Experimentally, Co2MnSi (Fm-3m) has a saturation moment per atom of 1.25 μB (Heusler L2_1, low temperature magnetometry).
Task: estimate the DFT-LDA result for L21 Co2MnSi.
Answer: net magnetization 1.25 μB per atom

Q: What does DFT (PBEsol) give for CaBaSb [No. 129] (remark: without LO-TO splitting)?
A: The ω_max(Γ) is 204 cm^-1.

Experiment gives BaZrO3 (cubic, Pm-3m) a density of 6.26 g/cm³ (theoretical (X-ray) density).
Q: What does HSE06 hybrid DFT give for BaZrO3 [I4/mcm]?
A: The cell parameter a is 5.928 Å, the c lattice constant is 8.389 Å, the mass density is 6.231 g/cc, the mean nearest-neighbour distance is 2.260 Å, the shortest Zr–neighbor distance in the first coordination shell is 2.097 Å and the longest center-to-vertex distance in the Zr coordination polyhedron is 2.097 Å.

Q: What does PBEsol+DMFT give for AlPt4Nb2Ti [No. 166]?
A: The largest long-lived d-shell local moment in the paramagnetic state is 0.281 μ_B, the maximum instantaneous local moment of a d shell is 1.738 μ_B and the quasiparticle mass renormalization is 1.150.

Q: What does rev-vdW-DF2 give for C26H12F6P2S4 [No. 2] (remark: doubtful: it includes the strain energy of another functional's geometry)?
A: The enthalpy of formation is -0.20 eV atom⁻¹.

Q: What does DFT (PBEsol) give for W3HfN2 [No. 99]?
A: The compression modulus is 323 GPa.

Q: What does DFT-LDA give for SnAu4Ag [No. 216]?
A: The average volume per atom is 18.9 Å³ per atom.

Task: estimate the r2SCAN+rVV10 result for SnFeLaBaO6 [No. 7] (remark: not the ground state).
Answer: electron effective mass m* 2.19 mₑ

Task: estimate the r2SCAN meta-GGA result for Cu4Ti3SiGe [No. 190].
Answer: D(E) averaged from about 0.4 eV below to about 0.4 eV above E_F 0.487 states/eV per atom and configurational energy (P-6 ordering taken as zero) 1.143 meV atom⁻¹

Q: What does r2SCAN meta-GGA give for Cr2IrSbO8 [No. 65] (keeping the IrCr2BiO8 lattice) (remark: doubtful)?
A: The D(E) averaged from about 0.4 eV below to about 0.4 eV above E_F is 0.204 states/eV per atom, the spin polarization ratio near the Fermi energy is 81.26 % and the highest spin magnetic moment among all atomic sites is 2.716 μ_B.

Task: estimate the MACE-MPA-0 (machine-learned potential) result for ordered Cd0.8Hg0.2S0.6Te0.4 [No. 8].
Answer: enthalpy of formation -0.48 eV atom⁻¹

Q: What does DFT (PBEsol) give for NiFeMo6Nb8 [No. 69] (pressure: 12 GPa)?
A: The theoretical band gap is 0.00 eV.

Task: estimate the r2SCAN meta-GGA result for Nb5Rh [C2/m].
Answer: d_avg (Nb site to first-shell neighbours) 2.982 Å

Q: What does r2SCAN meta-GGA give for ordered MoIn0.5Ga0.5O4 [No. 44] (sheared by +1.5% between the [001] and [010] axes)?
A: The theoretical band gap is 0.00 eV.

Task: estimate the HSE06 hybrid DFT result for Cd3Sn2Se2Te3 [No. 166] (keeping the Sn2Ge3Se2Te3 lattice).
Answer: theoretical band gap 0.00 eV

Task: estimate the r2SCAN meta-GGA result for ordered PbS0.25Se0.5Te0.25 [No. 160].
Answer: mass density 7.932 g/cc, mean nearest-neighbour distance 3.071 Å and cell parameter a 4.395 Å

Task: estimate the DFT (PBEsol) result for TiMoNbO6 [P-31c] (remark: not the ground state).
Answer: net magnetization 0.28 μB per atom

Task: estimate the DFT (PBEsol) result for β-USi2 [No. 191] (+1% (10-10) biaxial strain).
Answer: net magnetization 0.52 μB per atom

Task: estimate the r2SCAN meta-GGA result for Bi3Sn2Au6Sb [No. 38] (+1.6% axial strain in the [001] direction).
Answer: average volume per atom 24.7 Å³ per atom

Q: What does BEEF-vdW give for ordered Sr0.5Ca0.5Se2 [No. 74]?
A: The D(E) averaged from about 0.4 eV below to about 0.4 eV above E_F is 0.353 states/eV per atom.

Q: What does WC give for HfSiGe2 [Amm2]?
A: The theoretical band gap is 0.00 eV.

Task: estimate the PBEsol+DMFT result for Cu2VAlO4 [P-3m1].
Answer: largest long-lived d-shell local moment in the paramagnetic state 1.589 μ_B, maximum instantaneous local moment of a d shell 2.073 μ_B and quasiparticle mass renormalization 3.616

Q: What does HSE06 hybrid DFT give for PdZrGe [No. 187]?
A: The enthalpy of formation is -0.95 eV atom⁻¹.

Task: estimate the PBEsol+D3(BJ) result for RbCdCO3F [P-6m2].
Answer: electron effective mass m* 0.40 mₑ